Measurements on Co (cubic close-packed (fcc), nanocrystalline, Fm-3m) find an ordered moment of 1.8 μB (film, 21.6 nm, for Co, 300 K, SQUID magnetometry).
Q: What does r²SCAN give for Co (Fm3̄m, no. 225) (under uniaxial strain of +0.5% in the [111] direction)?
A: The electronic DOS in a window of about ±0.2 eV centered on the Fermi energy is 0.649 states/eV per atom, the mean magnitude of the group velocity on the Fermi surface is 5.533 10⁵ m/s, the DOS spin polarization near EF is -61.64 % and the maximum local spin moment is 2.018 μB.

Task: estimate the GGA-PBE result for Co3Ni4Cu (P4mm) (+1% uniaxial strain along [100]).
Answer: electronic DOS in a window of about ±0.2 eV centered on the Fermi energy 1.231 states/eV per atom, DOS spin polarization near EF -72.72 %, maximum local spin moment 1.737 μB, strain energy per atom 0.795 meV per atom and stress along the uniaxial loading direction (positive for tension) 2.317 GPa

Q: What does GGA-PBE give for VTiO₄ (Cmmm, no. 65) ((100) plane strained biaxially by +1.5%, remaining dimensions unchanged)?
A: The electronic DOS in a window of about ±0.2 eV centered on the Fermi energy is 0.525 states/eV per atom, the DOS spin polarization near EF is 99.90 %, the maximum local spin moment is 0.967 μB and the average in-plane stress (tensile positive) is 8.005 GPa.

Q: What does GGA-PBE give for hcp Ag (-1.5% (0001) biaxial strain)?
A: The electronic DOS in a window of about ±0.2 eV centered on the Fermi energy is 0.287 states/eV per atom, the mean magnitude of the group velocity on the Fermi surface is 13.43 10⁵ m/s and the average in-plane stress (tensile positive) is -2.671 GPa.

Q: What does r²SCAN give for rock-salt ZrN ((001) plane strained biaxially by +3%, remaining dimensions unchanged)?
A: The electronic DOS in a window of about ±0.2 eV centered on the Fermi energy is 0.347 states/eV per atom, the mean magnitude of the group velocity on the Fermi surface is 9.767 10⁵ m/s, the strain energy per atom is 40.77 meV per atom and the average in-plane stress (tensile positive) is 16.63 GPa.

Task: estimate the GGA-PBE result for RuPbBa₂O₆ (C2/m, no. 12).
Answer: electronic DOS in a window of about ±0.2 eV centered on the Fermi energy 0.332 states/eV per atom, DOS spin polarization near EF -13.89 % and maximum local spin moment 1.173 μB

Q: What does r²SCAN give for InGd (Pm3̄m, no. 221) (remark: doubtful)?
A: The electronic DOS in a window of about ±0.2 eV centered on the Fermi energy is 0.645 states/eV per atom and the DOS spin polarization near EF is 24.15 %.

Q: What does WC give for LaZn2InAs (P4/nmm)?
A: The electronic DOS in a window of about ±0.2 eV centered on the Fermi energy is 0.352 states/eV per atom.

Q: What does GGA-PBEsol give for Nb₂TiHfN₄ (Pmm2, no. 25) (-0.75% (001) biaxial strain)?
A: The electronic DOS in a window of about ±0.2 eV centered on the Fermi energy is 0.417 states/eV per atom, the strain energy per atom is 2.276 meV per atom and the average in-plane stress (tensile positive) is -4.391 GPa.

Task: estimate the r²SCAN result for RuTiHfN₃ (P3m1, no. 156).
Answer: electronic DOS in a window of about ±0.2 eV centered on the Fermi energy 0.430 states/eV per atom

Q: What does GGA-PBEsol give for NiTiGe₂ (Pmn2₁, no. 31) (ε = -2.25% along [100], all other strain components zero)?
A: The electronic DOS in a window of about ±0.2 eV centered on the Fermi energy is 0.401 states/eV per atom, the strain energy per atom is 6.741 meV per atom and the stress along the uniaxial loading direction (positive for tension) is -6.168 GPa.

Q: What does PBE+D3(BJ) give for CdGa2PbO6 (P-3m1) (on the lattice of CdGa2SnO6)?
A: The electronic DOS in a window of about ±0.2 eV centered on the Fermi energy is 0.211 states/eV per atom.

Task: estimate the r²SCAN+rVV10 result for SbBN₂ (P6̄m2, no. 187).
Answer: electronic DOS in a window of about ±0.2 eV centered on the Fermi energy 0.462 states/eV per atom and mean magnitude of the group velocity on the Fermi surface 5.613 10⁵ m/s

Q: What does GGA-PBEsol give for NbMoO5 (Amm2)?
A: The electronic DOS in a window of about ±0.2 eV centered on the Fermi energy is 0.276 states/eV per atom and the DOS spin polarization near EF is 24.20 %.

Q: What does LDA+SOC give for NbC (F4̄3m, no. 216)?
A: The electronic DOS in a window of about ±0.2 eV centered on the Fermi energy is 0.496 states/eV per atom and the mean magnitude of the group velocity on the Fermi surface is 5.375 10⁵ m/s.

Task: estimate the GGA-PBE result for Al₂AgTa (I4/mmm, no. 139) (with the lattice vectors of TaNiAl₂).
Answer: electronic DOS in a window of about ±0.2 eV centered on the Fermi energy 1.106 states/eV per atom and mean magnitude of the group velocity on the Fermi surface 2.334 10⁵ m/s